At the PW91 level, PbSrHfTiO6 (Pmm2) shows a calculated smallest direct gap of 2.734 eV.
According to HSE06@PBE, Hf2ZrO6 (P-3m1, #164) (at 15 gigapascals) has a calculated smallest direct gap of 5.740 eV.
According to DFT-PBEsol, ordered In0.75Ga0.25N (Pm, #6) (-1% (001) biaxial strain) (remark: doubtful: the gap is so narrow that the bands may be crossed or inverted) has a calculated smallest direct gap of 0.016 eV.
According to DFT-PBE, a 2D sheet of ScBCO has a calculated smallest direct gap of 0.477 eV.
According to HSE06+D3(BJ), CuAsBr4 (C2/m) (at 1.5 GPa) has a calculated smallest direct gap of 1.540 eV.
According to revPBE+D3, CuP2BiSe6 (P-31c, #163) (-0.75% strain applied along the [11-20] axis) has a calculated smallest direct gap of 0.531 eV. In the lab, unstrained CuP2BiSe6 (P-31c) shows a band gap of 1.2 eV (powder, 295 K, diffuse reflectance).
According to HSE06@PBE, ordered Ge0.25Si0.75C (P3m1, #156) (at 10 gigapascals) has a calculated smallest direct gap of 3.687 eV.
According to GFN1-xTB (tight binding), ordered W0.25Mo0.75S2 (Pmm2, #25) ((010) plane strained biaxially by +2%, remaining dimensions unchanged) (remark: doubtful: it relaxed to a cell whose proportions differ from the given one's by over 8%) has a calculated smallest direct gap of 1.029 eV.
According to DFT-PBE, Cs2SnBrI5 (I4mm, #107) (remark: doubtful: the gap is so narrow that the bands may be crossed or inverted) has a calculated smallest direct gap of 0.087 eV. In experiments on Cs2SnBrI5 (alloy, Fm-3m), the optical gap is 1.38 eV (film, UV-vis-NIR absorption edge).
According to DFT (LDA), chalcopyrite copper aluminium diselenide (I-42d, #122) has a calculated smallest direct gap of 1.013 eV. In experiments on it, the band gap is 2.67 eV (chalcopyrite).
At the PBE+D3(BJ) level, ordered In0.5Ga0.5Se (P-6m2, #187) shows a calculated smallest direct gap of 0.473 eV.
According to DFT-PBE, alpha-Si3N4 (P31c) (-1.2% biaxial strain in the (0001) plane) has a calculated smallest direct gap of 4.947 eV. Experimentally, unstrained Si3N4 (P31c) has an optical gap of 5.6 eV (powder, diffuse reflectance edge).
According to GW (G0W0 from PBE), Cu2GaAlO4 (P-3m1, #164) ((0001) plane strained biaxially by +3%, remaining dimensions unchanged) has a calculated smallest direct gap of 3.002 eV.
According to DFT (LDA), GeSiO4 (Cmmm) (-1% biaxial strain in the (001) plane) has a calculated smallest direct gap of 3.086 eV.
At the HSE06@PBE level, Mg2CdO3 (Immm, #71) shows a calculated smallest direct gap of 4.107 eV.
According to DFT-r2SCAN, Sr3HfTiO7 (I4mm, #107) (-1% (110) biaxial strain) has a calculated smallest direct gap of 2.588 eV.
According to DFT (LDA), ordered W0.5Mo0.5Se2 (P-6m2, #187) ((0001) plane strained biaxially by +4.5%, remaining dimensions unchanged) has a calculated smallest direct gap of 0.955 eV. Measurements on unstrained W0.5Mo0.5Se2 (alloy, P63/mmc) find a smallest direct gap of 1.6 eV (80 K, reflectance).
At the DFT (LDA) level, Ga2AlAs3 (Imm2, #44) ((001) plane strained biaxially by +2%, remaining dimensions unchanged) shows a calculated smallest direct gap of 0.578 eV.
At the DFT (LDA) level, cubic strontium hafnate (Pm-3m, #221) shows a calculated smallest direct gap of 3.821 eV. Measurements on SrHfO3 (Pnma) find a band gap of 6.1 eV (film, spectroscopic ellipsometry).
According to GW (G0W0 from PBE), ilmenite magnesium metastannate has a calculated smallest direct gap of 4.418 eV.
At the HSE06@PBE level, Ba3SrNb2O9 (P63/mmc) shows a calculated smallest direct gap of 5.341 eV.
According to GW (G0W0 from PBE), GaYN2 (P3m1) has a calculated smallest direct gap of 1.498 eV.
According to HSEsol, BaSrHf2O6 (P4/mmm, #123) has a calculated smallest direct gap of 5.361 eV.
According to DFT-HSE06, Zn4Hg2SeSTe4 (C2, #5) (constrained to the Cd4Hg2SeSTe4 lattice) has a calculated smallest direct gap of 0.690 eV.